Calculated properties

revTPSS run on WRu4Ir (Amm2), -1.2% uniaxial strain along [100] finished: electronic DOS in a window of about ±0.2 eV centered on the Fermi energy = 0.808 states/eV per atom, E(ε) − E(0) = 3.613 meV/atom, σ (uniaxial, tension positive) = -7.036 GPa
SevenNet-l3i5 (machine-learned potential) run on Hf2PdH2 (I4/mmm), +1.5% biaxial strain in the (001) plane finished: V/N = 13 Å³ per atom
PET-OMat-S (machine-learned potential) run on AgLiCaS2 (I-4m2, no. 119) finished: formation energy = -0.7 eV/atom
SCAN run on marcasite-type RuSb2, -2.4% biaxial strain in the (001) plane finished: V/N = 20 Å³ per atom [measured: unstrained RuSb2 (Pnnm): volume = 21.05 Å³/atom (diffraction)]
r²SCAN run on ordered Mg0.375Zn0.625Te (Pm, no. 6) finished: m_h* (harmonic average over directions) = 0.369 m_0
GGA-PBE run on Ga3PAs2 (P3m1) finished: formation energy = -0.4 eV/atom
r²SCAN run on K4ZnAsP (R3m, no. 160), -1.5% uniaxial strain along [11-20] finished: conduction-band effective mass = 0.28 m_0
PBE0 run on Sc2GeSiO7 (Cm, no. 8) finished: computed band gap = 7.3 eV